ZrAuSn in Pnma by PET-OMAD-S (machine-learned potential) (remark: without LO-TO splitting) → ω_max(Γ) 210 cm^-1
AuNiP in P4/nmm by MACE-MPA-0 (machine-learned potential) (remark: without LO-TO splitting) → ω_max(Γ) 292 cm^-1
NbAuAl in P6_3/mmc by GGA-PBEsol (remark: without LO-TO splitting) → ω_max(Γ) 332 cm^-1
BeTl2PbTe4 in Fmm2 by PET-OMat-S (machine-learned potential) (remark: without LO-TO splitting) → ω_max(Γ) 395 cm^-1
Sr2Tl2Se5 in Ima2 by PET-OMAD-S (machine-learned potential) (remark: without LO-TO splitting) → ω_max(Γ) 197 cm^-1
Cu5Fe in Cmmm by GGA-PBEsol (remark: without LO-TO splitting) → ω_max(Γ) 266 cm^-1
Ti2NiCd5 in I4/mmm by MACE-MPA-0 (machine-learned potential) (remark: without LO-TO splitting) → ω_max(Γ) 189 cm^-1
Li2Cu2CrTe4 in C2/m by PET-OMat-S (machine-learned potential) (remark: without LO-TO splitting) → ω_max(Γ) 278 cm^-1
UWN4 in P4/mmm, +1% biaxial strain in the (001) plane by GGA-PBEsol (remark: without LO-TO splitting) → ω_max(Γ) 720 cm^-1
carbon bisulfide in P4_2/mnm by rVV10 (remark: without LO-TO splitting) → ω_max(Γ) 1478 cm^-1 [expt.: CS2 (Cmce): highest zone-centre phonon = 1530 cm⁻¹ (ATR infrared)]
NaBaCdAs in P4/nmm by r2SCAN meta-GGA (remark: without LO-TO splitting) → ω_max(Γ) 145 cm^-1
C10H8BrAs3O2 in P2_1/m by rVV10 (remark: without LO-TO splitting) → ω_max(Γ) 3123 cm^-1
NiPd2Fe in P4/mmm by EAM (force field) (remark: without LO-TO splitting) → ω_max(Γ) 249 cm^-1
UNi5 in F-43m by MACE-MPA-0 (machine-learned potential) (remark: without LO-TO splitting) → ω_max(Γ) 334 cm^-1
CrZr2NbN4 in C2/m by MACE-MPA-0 (machine-learned potential) (remark: without LO-TO splitting) → ω_max(Γ) 463 cm^-1
C4H3OsO4P in Cc by SevenNet-l3i5+D3(BJ) (machine-learned potential) (remark: doubtful: it relaxed to a cell whose proportions differ from the given one's by over 8%; without LO-TO splitting) → ω_max(Γ) 2373 cm^-1
Ru2NiAl4 in R-3m by MACE-MPA-0 (machine-learned potential) (remark: without LO-TO splitting) → ω_max(Γ) 349 cm^-1
VPd3 in P63/mmc by rVV10 (remark: without LO-TO splitting) → ω_max(Γ) 234 cm^-1
C13H11Br2N2Sb in Cm, at 2 GPa by r2SCAN meta-GGA (remark: without LO-TO splitting) → ω_max(Γ) 3214 cm^-1
C24H12B2N4S4 in P-1 by HSE06+D3(BJ) (remark: without LO-TO splitting) → ω_max(Γ) 3239 cm^-1
FePt2Ga in I4/mmm by PET-OMat-S (machine-learned potential) (remark: without LO-TO splitting) → ω_max(Γ) 202 cm^-1
Mn4Co3Pt in P4/mmm by DFT-LDA (remark: without LO-TO splitting) → ω_max(Γ) 318 cm^-1
C7H4F2Se in P21/m by r²SCAN+D3(BJ)-ATM (remark: without LO-TO splitting) → ω_max(Γ) 3189 cm^-1
YGa3 in Pm-3m by GGA-PBEsol (remark: without LO-TO splitting) → ω_max(Γ) 212 cm^-1